Calculated properties

compound; symmetry; system; method; remark; result; measured
Cr-Rh compound Cr2Rh; Fd-3m; -; PBEsol; -; min. optical phonon freq. at Γ (imag. as negative) 157.0 cm^-1; -
L12 FePt3; -; +3% uniaxial strain along [110]; HSE06; not the ground state; "density of states N(E) averaged over approximately E_F ± 0.2 eV 0.350 states/eV per atom; spin polarization near E_F -17.86 %; highest spin magnetic moment among all atomic sites 3.853 μB; energy relative to the unstrained structure 10.76 meV per atom; uniaxial stress σ (positive in tension) 7.019 GPa"; unstrained FePt3 (Cu3Au type, Pm-3m): ordered moment 3.3 μB (for Fe, 0 K, saturation moment)
NbAuPd; Cmme; -; PBEsol; doubtful: it relaxed to a cell whose proportions differ from the given one's by over 8%; heat of formation -0.14 eV per atom; -
V-Ni-Bi compound VNi6Bi; P4/mmm; -2% biaxial strain in the (001) plane; HISS; -; theoretical bandgap energy 0.00 eV; -
LiBC4P4; P-43m; -; PBEsol; -; electron effective mass m* 7.84 m0; -
GaAl2P3 (gallium aluminum phosphide); P3m1; +3% uniaxial strain along [0001]; PBEsol; -; mean transverse strain ε_trans -0.584 %; -
Ni-Al compound NiAl7; C2/m; -; TM; -; density of states N(E) averaged over approximately E_F ± 0.2 eV 0.378 states/eV per atom; -
Mg2Hg2SSe3; P3m1; -; PBEsol; -; theoretical smallest valence-to-conduction band gap at the same k-point 0.150 eV; -
orthorhombic GeS; Pnma; -0.8% uniaxial strain along [001]; r²SCANh; -; theoretical bandgap energy 1.82 eV; unstrained GeS (Pnma): band gap 1.59 eV (single crystal, room-temperature absorption)
TiMo2Zr6N3 (titanium molybdenum zirconium nitride); C2/m; -; PBEsol+DMFT; -; "largest local d moment surviving at long times in the paramagnet 0.115 μB; largest instantaneous d-electron local moment 1.790 μB; QP mass enhancement 1.060"; -
Mn6InGaC2 (manganese indium gallium carbide); Fm-3m; +2% uniaxial strain along [001]; SCAN+rVV10; -; "density of states N(E) averaged over approximately E_F ± 0.2 eV 0.451 states/eV per atom; spin polarization near E_F -48.44 %; highest spin magnetic moment among all atomic sites 3.438 μB"; -
Zr-Zn-Al-In compound Zr6Zn2AlIn3; I4mm; -; PBEsol; -; heat of formation -0.36 eV per atom; -
Cu2HgSnS2Te2; C2; -; mBEEF; doubtful: it includes the strain energy of another functional's geometry; heat of formation -0.25 eV per atom; -
ordered WTe1.25Se0.75; Cm; -; optB88-vdW; -; directionally averaged hole effective mass (harmonic mean) 1.206 m0; -
PbSi3CGe3; Pmm2; -; HSE06; -; heat of formation 0.31 eV per atom; -
LaCo2SiGe; I4mm; -; LDA; doubtful: it includes the strain energy of another functional's geometry; energy of mixing ΔE_mix (reference states: LaCo2Ge2 and LaCo2Si2, both in space group I4/mmm) -2.114 meV per atom; -
ScO2 (scandium oxide); P-1; -; PET-MAD-S 1.6 (machine-learned potential); -; min. optical phonon freq. at Γ (imag. as negative) 82.77 cm^-1; -
Zr2Si3C4Ge; R3m; at 6 GPa; HSE06; -; cell volume per atom 14.0 Å³/atom; -
ScAl3Si2O10; Pnn2; -; PBEsol; -; heat of formation -3.06 eV per atom; -
Pd-Au-Sn compound PdAuSn; I4mm; -; r2SCAN; doubtful; Fermi velocity averaged over the Fermi surface 9.836 10⁵ m/s; -
As2SSe2; R-3m; -; PET-OMAD-S+D3(BJ) (machine-learned potential); -; bulk modulus B 56 GPa; -
MgLiCuSnS4; I-4; +2% biaxial strain in the (001) plane; PBEsol; -; theoretical bandgap energy 0.87 eV; -
hexagonal FeGe; P6/mmm; -1.5% biaxial strain in the (10-10) plane; LAK; -; "density of states N(E) averaged over approximately E_F ± 0.2 eV 0.454 states/eV per atom; spin polarization near E_F 1.47 %; highest spin magnetic moment among all atomic sites 2.485 μB"; unstrained FeGe (hexagonal, P6/mmm): ordered moment 1.67 μB (for Fe, 4.2 K)
L10 CoFe; -; -; PBEsol; -; cell volume per atom 10.3 Å³/atom; CoFe (Pm-3m): volume 11.66 Å³/atom (diffraction)